compound; space group; case; theory; atomic volume [Å3/atom]; measured
zinc diphosphate; P2_1/c, No. 14; -; PBEsol; 11.0; Zn2P2O7 (C2/c): volume 10.96 Å³/atom (diffraction)
arsenous chloride; R-3, No. 148; 8 GPa; r²SCAN+D3(BJ); 20.9; -
Ag2Bi4Mg2Sr3; P-3m1, No. 164; -; PET-MAD-S 1.6 (machine-learned potential); 31.3; -
Br4Na2Sn; Cmmm, No. 65; -; PBEsol; 30.5; -
LaNaNi6O8; R-3, No. 148; -; PBE+U; 11.7; -
thorium nitride fluoride; R-3m, No. 166; -; r²SCAN+D3(BJ); 15.6; -
KNaTa2O6; Amm2; +1.5% biaxial strain in the (001) plane; MACE-MPA-0 (machine-learned potential); 13.1; -
CHfN3Zr3; P4/mmm, No. 123; -; MS-PBEl; 12.2; -
CGa2S; I-42d, No. 122; -; MS2; 16.2; -
N3NbTa2; P-6, No. 174; under biaxial strain of -0.75% in the (0001) plane; PET-OMat-S (machine-learned potential); 11.5; -
AuF6GaNa2; C2/m, No. 12; under biaxial strain of -1% in the (100) plane; PET-OMAD-S (machine-learned potential); 14.3; -
SSe4Sn5; C2/m, No. 12; 3 GPa; PET-OMAD-S (machine-learned potential); 24.5; -